According to r²SCAN, SrPd2Ga3 intermetallic (No. 191) has a plasma frequency of 5.69 eV, a √⟨v_F²⟩ of 6.89 ×10⁵ m/s, a ρ_0λ product of 11.5 ×10⁻¹⁶ Ω m², a minimum plasma frequency of 5.44 eV, a Drude plasma energy (maximum over directions) of 5.81 eV and a ρλ product along the best axis of 11.0 ×10⁻¹⁶ Ω m².
According to r²SCAN, TiAuZnAl intermetallic (No. 47) has a plasma frequency of 4.03 eV, a √⟨v_F²⟩ of 4.49 ×10⁵ m/s, a ρ_0λ product of 14.8 ×10⁻¹⁶ Ω m², a minimum plasma frequency of 3.11 eV, a Drude plasma energy (maximum over directions) of 4.55 eV and a ρλ product along the best axis of 11.4 ×10⁻¹⁶ Ω m².
In experiments on Pd (Fm-3m), the plasma energy is 5.46 eV (Drude fit by eye to infrared optical constants). At the r²SCAN level, hcp palladium shows a plasma frequency of 6.65 eV, a √⟨v_F²⟩ of 4.34 ×10⁵ m/s, a ρ_0λ product of 6.06 ×10⁻¹⁶ Ω m², a minimum plasma frequency of 6.48 eV, a Drude plasma energy (maximum over directions) of 6.99 eV and a ρλ product along the best axis of 5.94 ×10⁻¹⁶ Ω m².
According to r²SCAN, calcium nickel gallium germanide (Ca2Ni4Ga3Ge) (No. 115) has a plasma frequency of 4.25 eV, a √⟨v_F²⟩ of 4.45 ×10⁵ m/s, a ρ_0λ product of 13.4 ×10⁻¹⁶ Ω m², a minimum plasma frequency of 3.25 eV, a Drude plasma energy (maximum over directions) of 4.67 eV and a ρλ product along the best axis of 10.9 ×10⁻¹⁶ Ω m².
At the r²SCAN level, Sc7Zr2 intermetallic (No. 63) shows a plasma frequency of 2.02 eV, a √⟨v_F²⟩ of 1.93 ×10⁵ m/s, a ρ_0λ product of 25.2 ×10⁻¹⁶ Ω m², a minimum plasma frequency of 1.81 eV, a Drude plasma energy (maximum over directions) of 2.19 eV and a ρλ product along the best axis of 22.1 ×10⁻¹⁶ Ω m².
According to r²SCAN, zirconium nitride (Zr2N) (No. 136) has a plasma frequency of 3.97 eV, a √⟨v_F²⟩ of 4.80 ×10⁵ m/s, a ρ_0λ product of 15.3 ×10⁻¹⁶ Ω m², a minimum plasma frequency of 3.10 eV, a Drude plasma energy (maximum over directions) of 5.31 eV and a ρλ product along the best axis of 8.72 ×10⁻¹⁶ Ω m².
According to r²SCAN, La3Mg7Pd4 (C2/m) has a plasma frequency of 3.31 eV, a √⟨v_F²⟩ of 3.96 ×10⁵ m/s, a ρ_0λ product of 19.2 ×10⁻¹⁶ Ω m², a minimum plasma frequency of 2.32 eV, a Drude plasma energy (maximum over directions) of 4.24 eV and a ρλ product along the best axis of 12.5 ×10⁻¹⁶ Ω m².
According to r²SCAN, TiV5Mo4 intermetallic (No. 123) has a plasma frequency of 5.42 eV, a √⟨v_F²⟩ of 4.29 ×10⁵ m/s, a ρ_0λ product of 7.89 ×10⁻¹⁶ Ω m², a minimum plasma frequency of 3.75 eV, a Drude plasma energy (maximum over directions) of 6.09 eV and a ρλ product along the best axis of 6.24 ×10⁻¹⁶ Ω m².
According to r²SCAN, Y4PSeS2 (P2/m) has a plasma frequency of 4.61 eV, a √⟨v_F²⟩ of 7.06 ×10⁵ m/s, a ρ_0λ product of 17.2 ×10⁻¹⁶ Ω m², a minimum plasma frequency of 3.89 eV, a Drude plasma energy (maximum over directions) of 4.98 eV and a ρλ product along the best axis of 15.1 ×10⁻¹⁶ Ω m².
According to r2SCAN+rVV10, La2GeAs (No. 63) has a plasma frequency of 2.21 eV, a √⟨v_F²⟩ of 3.59 ×10⁵ m/s, a ρ_0λ product of 36.9 ×10⁻¹⁶ Ω m², a minimum plasma frequency of 1.81 eV, a Drude plasma energy (maximum over directions) of 2.80 eV and a ρλ product along the best axis of 22.4 ×10⁻¹⁶ Ω m².
According to r2SCAN+rVV10, Ba3Ru2O7 (Cmmm) has a plasma frequency of 2.73 eV, a √⟨v_F²⟩ of 4.97 ×10⁵ m/s, a ρ_0λ product of 33.3 ×10⁻¹⁶ Ω m², a minimum plasma frequency of 0.13 eV, a Drude plasma energy (maximum over directions) of 3.42 eV and a ρλ product along the best axis of 22.0 ×10⁻¹⁶ Ω m².
At the r²SCAN level, yttrium cobalt phosphide (YCo2P2) (No. 164) shows a plasma frequency of 4.76 eV, a √⟨v_F²⟩ of 4.64 ×10⁵ m/s, a ρ_0λ product of 10.4 ×10⁻¹⁶ Ω m², a minimum plasma frequency of 3.97 eV, a Drude plasma energy (maximum over directions) of 5.11 eV and a ρλ product along the best axis of 9.30 ×10⁻¹⁶ Ω m².